{"compound": "WOs₂", "space_group": "P2₁/m", "method": "DFT (r2SCAN)", "mass density [g/cm3]": 21.33, "E_coh per atom [eV/atom]": 8.07, "density of states at the Fermi level [per eV per atom]": 0.67}
{"compound": "Th₃N₂S₂F₂", "space_group": "I4mm", "method": "vdW-DF3-opt2", "net spin moment [μB per atom]": 0.00}
{"compound": "tin in the (001) face of silicon at +1.9 percent strain with the antimony chemical potential set to Δμ = −0.48 eV", "method": "DFT (r2SCAN)", "excess surface free energy per unit area [J/m2]": 0.777, "surface-clearing potential [eV]": -1.11, "mean surface stress ⟨f⟩ [N/m]": 0.0627, "distance to the nearest boundary in the phase diagram [eV]": 0.61}
{"compound": "CaPtGe", "space_group": "Pnma", "method": "DFT (PBE)", "atomic volume [Å^3/atom]": 20.1, "lab value": "volume = 19.59 Å³/atom (diffraction)"}